Task: estimate the LDA+SOC result for Zr2FeSi3 in P6_3/mmc.
Answer: calculated energy band gap 0.00 eV

Task: estimate the DFT-PBEsol result for TaNb2MoCo8 in P3m1.
Answer: volume per atom 12.1 Å3/atom

Experimentally, unstrained PbO2 (plattnerite, P42/mnm) has a refractive index of 2.3 (at 671 nm, nearly opaque, no birefringence seen).
Q: What does SCAN+rVV10 give for β-PbO2 in P42/mnm (+1% biaxial strain in the (001) plane)?
A: The R at 589 nm is 19.72 %, the real part of the complex refractive index at 589 nm is 2.423, the Im(ñ) at 589 nm is 0.597, the real part of the complex refractive index at 193 nm is 1.764 and the Im(ñ) at 193 nm is 0.819.

Task: estimate the DFT-HSE06 result for BaZnPb2 in I4/mmm.
Answer: calculated energy band gap 0.00 eV

Task: estimate the DFT-r2SCAN result for Cs2U2O7 in C2/m (+2.25% equibiaxial strain in (001)).
Answer: static dielectric constant 15.9

Task: estimate the DFT-PBEsol result for Ca3Al2In4 in C2/m.
Answer: volume per atom 24.5 Å3/atom

Task: estimate the PBEsol+D3(BJ) result for C2H4S2 in Pna2_1 (+0.75% shear deformation between [010] and [100]) (remark: doubtful: the cell may not be fully relaxed).
Answer: electron effective mass 2.39 m0

Q: What does DFT-HSE06 give for Mg3Cd2ZnSe6 in P-4m2?
A: The calculated E_g^dir is 2.565 eV and the directionally averaged hole effective mass (harmonic mean) is 0.445 m0.

Task: estimate the DFT-HSE06 result for Sr3In3Ge2NbO14 in P321.
Answer: calculated energy band gap 4.41 eV

Task: estimate the DFT-r2SCAN result for FeCo4Pt6Ni in Pmm2.
Answer: net spin moment 1.20 μB per atom

Task: estimate the MACE-MPA-0 (machine-learned potential) result for Y3Co2Sn3 in C2/m (-0.75% equibiaxial strain in (001)).
Answer: volume per atom 22.2 Å3/atom

Q: What does SevenNet-l3i5 (machine-learned potential) give for ordered Ba0.5Sr1.5CeO3 in C2?
A: The volume per atom is 17.6 Å3/atom.

Task: estimate the DFT (LDA) result for Ge2PbCl7F in Cm.
Answer: electron effective mass 1.29 m0

Task: estimate the DFT-PBEsol result for Ti6InBi in Pm-3.
Answer: enthalpy of formation -0.18 eV/atom

Task: estimate the BEEF-vdW result for HgInGa4S8 in P-42m.
Answer: volume per atom 24.6 Å3/atom

Q: What does vdW-DF-cx give for TiMn4Al in F-43m?
A: The volume per atom is 12.0 Å3/atom.

Task: estimate the PET-OMAD-S (machine-learned potential) result for V4CuNi3 in Fmm2 (-0.75% equibiaxial strain in (001)).
Answer: strain energy 1.566 meV/atom and average in-plane stress (tensile positive) -2.149 GPa

Measurements on unstrained ZnS (15-layer polytype, R3m) find a volume of 19.85 Å³/atom (diffraction).
Task: estimate the Stillinger-Weber (force field) result for 15R-ZnS in R3m (+4.5% equibiaxial strain in (0001)).
Answer: volume per atom 20.6 Å3/atom

Q: What does DFT-PBEsol give for Fe3PtNi4 in Pmmm (under uniaxial strain of +1% in the [100] direction)?
A: The unit-cell edge length a is 2.580 Å, the unit-cell edge length b is 5.037 Å, the cell parameter along the c axis is 7.065 Å, the calculated density is 10.80 g/cc, the average nearest-neighbor distance is 2.485 Å and the distance from nickel to the closest atom in its first coordination shell is 2.471 Å.

Q: What does CAM-B3LYP give for KLuFeCl6 in P312?
A: The calculated energy band gap is 7.22 eV.

Task: estimate the DFT-PBEsol result for InB2NSb2 in P3m1 (at the lattice parameters of GaB2NSb2).
Answer: calculated energy band gap 0.00 eV

Q: What does DFT-PBEsol give for Ba6InAu in I4/mmm?
A: The enthalpy of formation is -0.27 eV/atom.

Q: What does DD-r2SCANH give for CO2 in P4_2/mnm?
A: The calculated energy band gap is 11.95 eV.

Task: estimate the DFT-HSE06 result for Sr2Pd3AgBi4 in P-4m2.
Answer: calculated energy band gap 0.00 eV